DFT results

Crystal, Space group, System, Theory, Remark, Result, lab value
B2 TiRu, Pm-3m, -, optB88-vdW, -, volume 14.7 Å³/atom, volume = 14.42 Å³/atom (diffraction)
monoclinic CoPt5GeSi5, Pm, -, r2SCAN, -, density of states within about 0.4 eV of the Fermi level 0.146 states/eV per atom, -
trigonal YLuAl2O6, P-3m1, -, SCAN, -, calculated smallest direct gap 4.601 eV, -
rhombohedral NaAsSeTe, R3m, -, PET-MAD-S 1.6 (machine-learned potential), -, elastic constant C44 11.74 GPa; Poisson's ratio (Hill average) 0.336; longitudinal speed of sound in a polycrystal 3.353 km/s; transverse speed of sound in a polycrystal 1.667 km/s; elastic Debye temperature 187.9 K, -
monoclinic KCuH2O2, Pm, -, r2SCAN, doubtful, hole mass (harmonic mean over directions) 3.572 m_e, -
rhombohedral Rb2TeCl3I3, R3m, -, PBEsol, -, formation energy -1.13 eV/atom, -
tetragonal HfCrNbN3, I4mm, -, LAK, -, density of states within about 0.2 eV of the Fermi level 0.327 states/eV per atom; spin polarisation near the Fermi level 0.92 %; largest spin moment on one atom 2.971 μB, -
MgZnO2, P4/mmm, "-2.4% uniaxial strain along [110], other dimensions held", PBEsol, -, "energy relative to the unstrained cell 5.988 meV/atom; uniaxial stress, positive in tension -7.599 GPa", -
triclinic Sc2OSeTe, P1, -, PBEsol, -, formation energy -1.99 eV/atom, -
monoclinic PtPdGeSi, Cc, -, PET-OMAD-S (machine-learned potential), -, bulk modulus 159 GPa, -
tetragonal Ca4CBr4, I4/mmm, in the Ca4CCl4 lattice, PBEsol, -, mean electron effective mass 0.24 m_e, -
SnS, -, "sheet, +0.75% biaxial strain in its plane", BLYP, -, calculated band gap 1.46 eV, -
3R-CuRhO2, -, uniaxial [1-100] strain of +1.6%, PET-OMAD-S (machine-learned potential), -, "energy relative to the unstrained cell 1.104 meV/atom; uniaxial stress, positive in tension 1.930 GPa", -
tetragonal Ca8Sb4OH2, I4/mmm, -, PBEsol, -, calculated band gap 0.68 eV, -
MgTi2O5, Pmmn, -, BLYP, -, volume 13.0 Å³/atom, MgTi2O5 (Cmcm): volume = 11.37 Å³/atom (diffraction)
monoclinic GeSi5C5Sn, Cm, shear strain of +1.2% between the [100] and [010] directions, PBE, -, calculated band gap 0.00 eV, -
TaWC2, P4/mmm, +1.2% biaxial strain in the (100) plane, PBE, doubtful, energy relative to the unstrained cell 5.442 meV/atom, -
CoFePBr, -, sheet, LDA, -, density of states within about 0.2 eV of the Fermi level 0.650 states/eV per atom, -
cubic ordered InSb0.75P0.25, P-43m, -, PET-OMat-S (machine-learned potential), without LO-TO splitting, highest zone-center phonon frequency 258 cm-1, -
trigonal Ge2SbAuTe5, P3m1, -, PBE, -, density of states within about 0.2 eV of the Fermi level 0.661 states/eV per atom, -
Re5FeSn2, Amm2, at 15 GPa, rVV10, -, density of states within about 0.2 eV of the Fermi level 0.883 states/eV per atom; spin polarisation near the Fermi level -5.78 %; largest spin moment on one atom 1.566 μB, -
GaSe, -, "sheet, +0.8% biaxial strain in its plane", PBEsol, -, lowest optical phonon at the zone centre (negative if imaginary) 53.29 cm⁻¹, -
SnSSe, -, atomically thin sheet, HSE06, -, calculated band gap 1.72 eV, -
monoclinic CoNi3Ge2Si2, Pm, -, PET-OMat-S (machine-learned potential), -, shear modulus (Hill average) 65.12 GPa; Young's modulus (Hill average) 171.6 GPa; Poisson's ratio (Hill average) 0.318; longitudinal speed of sound in a polycrystal 5.858 km/s; transverse speed of sound in a polycrystal 3.028 km/s; elastic Debye temperature 432.0 K, -